Simulation summary

When 1T-FeCl₂ is calculated with DFT-LDA, the electronic density of states near the Fermi level (within about 0.2 eV) is 0.827 states/eV per atom, the Fermi velocity averaged over the Fermi surface is 1.382 10⁵ m/s, the spin polarisation near the Fermi level is -100 % and the maximum site-projected spin moment is 3.386 μ_B. As measured, FeCl2 (R-3m) has an ordered moment of 4.2 μB (for Fe, 4.2 K).

When the AgBiO₂ (010) surface (C2/m) (t_film = 3.5 Å) is calculated with DFT (PBEsol), the electron affinity χ is 3.00 eV.

When the AgO (101) surface (P4₂/mmc) (t_film = 5.6 Å) is calculated with DFT (PBEsol), the electronic density of states near the Fermi level (within about 0.2 eV) is 0.440 states/eV per atom.

When the (010) face of hydrophilite (CaCl₂) (t_film = 13.0 Å) is calculated with DFT (PBE), the calculated energy gap is 5.30 eV. Experiment gives bulk CaCl2 (Pnnm) a band gap of 10.5 eV (single crystal, XPS and quantum yield).

We ran vdW-DF-C09 on the (111) surface of L12 Ni3Fe (Pm-3m) (4.0 Å film) (remark: doubtful) and found that its spin polarisation near the Fermi level is -74.77 %.

When the monoclinic Cu₂SnS₃ (010) surface (t_film = 11.6 Å) is calculated with DFT (PBE), the IP is 4.93 eV. Experiment gives Cu2SnS3 (Cc) an ionisation energy of 5.18 eV (powder, photoemission yield spectroscopy).

We ran LAK on Bi substituting for Si (next to 4 Si) in Sn2GeSi5 (R3m) (1 in 20) (remark: doubtful: it includes the strain energy of another functional's geometry) and found that its ΔE_sub is 1.37 eV.

When the (100) surface of PtCuAl4 (I422) (12.1 Å film) is calculated with revPBE (remark: doubtful: it includes the strain energy of another functional's geometry), the surface energy γ is 1.44 J/m^2.

We ran DFT (PBEsol) on CaY₂TeSe₃ (Pm) and found that its mean Te–neighbor distance (4 nearest neighbors) is 3.074 Å and its mean Se–neighbor distance (4 nearest neighbors) is 2.859 Å.

When the (11-20) surface of NiZnInSb (P3m1) (4.2 Å film) is calculated with DFT (PBE), the surface energy γ is 0.71 J/m^2.

We ran DFT (PBE) on the TiCoNiAl (110) surface (P4mm) (t_film = 6.3 Å) and found that its E_vac − EF is 4.36 eV.

When substitutional P on the Ge site (PGe) (site 2 of 2) in SnSi₄C₃Ge₂ (Cm) (sublattice concentration 1/6) is calculated with AM05, the electronic density of states near the Fermi level (within about 0.4 eV) is 0.183 states/eV per atom.

When CdMnTe2 (Cm) is calculated with DFT (PBEsol), the lattice parameter a is 7.692 Å, the b-axis lattice constant is 4.509 Å and the length of lattice vector c is 7.733 Å.

When NaNO3 (R32) is calculated with PBE0, the calculated maximum gap around the Fermi energy is 5.642 eV and the calculated electronic gap between occupied and empty levels is 5.642 eV.

When substitutional Ga on the C site (GaC) in CsCNS (Pnma) (sublattice concentration 1/8) is calculated with DFT (PBEsol), the calculated maximum gap around the Fermi energy is 2.252 eV and the calculated electronic gap between occupied and empty levels is 0.401 eV.

When the TiCrC₂ (11-20) surface (R-3m) (t_film = 4.4 Å) is calculated with DFT (r2SCAN), the E_vac − EF is 4.32 eV.